Calculated properties

We ran r2SCAN+D3 on hcp dysprosium (P63/mmc, #194) and found that its isotropic shear modulus is 30.0 GPa, its polycrystalline Young's modulus E is 72.9 GPa, its isotropic Poisson's ratio is 0.215, its second-order elastic constant C11 is 86.1 GPa, its second-order elastic constant C12 is 29.0 GPa and its second-order elastic constant C13 is 16.4 GPa. Experiment gives it a shear modulus of 25.5 GPa (hcp), a Young's modulus of 61.4 GPa (α (hcp), 300 K), a Poisson's ratio of 0.238 (hcp), a C11 of 74.66 GPa (α, hcp, single crystal, 298 K, adiabatic), a C12 of 25.3 GPa (single crystal, 300 K) and a C13 of 22.33 GPa (hexagonal, single crystal, 298 K).

We ran BEEF-vdW on CaFeSi2O6 (C2/c) and found that its isotropic shear modulus is 46.9 GPa, its polycrystalline Young's modulus E is 121 GPa, its isotropic Poisson's ratio is 0.292, its second-order elastic constant C11 is 195 GPa, its second-order elastic constant C12 is 77.2 GPa and its second-order elastic constant C13 is 59.0 GPa. As measured, it has a shear modulus of 61 GPa (hedenbergite, single crystal, 298 K, isotropic aggregate value).

When Pt (platinum) is calculated with optB88-vdW, the isotropic shear modulus is 46.8 GPa, the polycrystalline Young's modulus E is 132 GPa, the isotropic Poisson's ratio is 0.411, the second-order elastic constant C11 is 298 GPa, the second-order elastic constant C12 is 220 GPa and the second-order elastic constant C13 is 220 GPa. Experiment gives it a shear modulus of 61 GPa (fcc), a Young's modulus of 167 GPa (293 K), a Poisson's ratio of 0.39 (298 K), a C11 of 347 GPa (cubic, single crystal, 298 K) and a C12 of 250.7 GPa (fcc, 298 K).

When Be3Mn4Si3O12S (P-43n) is calculated with MS2, the isotropic shear modulus is 44.8 GPa, the polycrystalline Young's modulus E is 120 GPa, the isotropic Poisson's ratio is 0.336, the second-order elastic constant C11 is 169 GPa, the second-order elastic constant C12 is 98.7 GPa and the second-order elastic constant C13 is 98.7 GPa.

When rock-salt RbCl (Fm-3m) is calculated with PBE0, the isotropic shear modulus is 8.04 GPa, the polycrystalline Young's modulus E is 20.5 GPa, the isotropic Poisson's ratio is 0.274, the second-order elastic constant C11 is 34.2 GPa, the second-order elastic constant C12 is 5.5 GPa and the second-order elastic constant C13 is 5.5 GPa. Measurements on it find a shear modulus of 7.69 GPa (rock salt, 300 K, Hill average of single-crystal elastic constants, resonance), a Young's modulus of 21 GPa (cubic, polycrystal, 293 K), a Poisson's ratio of 0.297 (isotropic average of measured elastic constants), a C11 of 36.4 GPa (295 K) and a C12 of 6.1 GPa (rock salt, single crystal).

When filled skutterudite CeFe4P12 (Im-3) is calculated with OFR2, the isotropic shear modulus is 139 GPa, the polycrystalline Young's modulus E is 327 GPa, the isotropic Poisson's ratio is 0.173, the second-order elastic constant C11 is 367 GPa, the second-order elastic constant C12 is 66.2 GPa and the second-order elastic constant C13 is 66.2 GPa.

When RhAs3 (Im-3) is calculated with GGA-PBEsol, the isotropic shear modulus is 78.7 GPa, the polycrystalline Young's modulus E is 197 GPa, the isotropic Poisson's ratio is 0.251, the second-order elastic constant C11 is 246 GPa, the second-order elastic constant C12 is 74.3 GPa and the second-order elastic constant C13 is 74.3 GPa.

We ran DFT-LDA on CaPtO3 (Cmcm) and found that its isotropic shear modulus is 81.3 GPa, its polycrystalline Young's modulus E is 213 GPa, its isotropic Poisson's ratio is 0.307, its second-order elastic constant C11 is 393 GPa, its second-order elastic constant C12 is 113 GPa and its second-order elastic constant C13 is 82.4 GPa.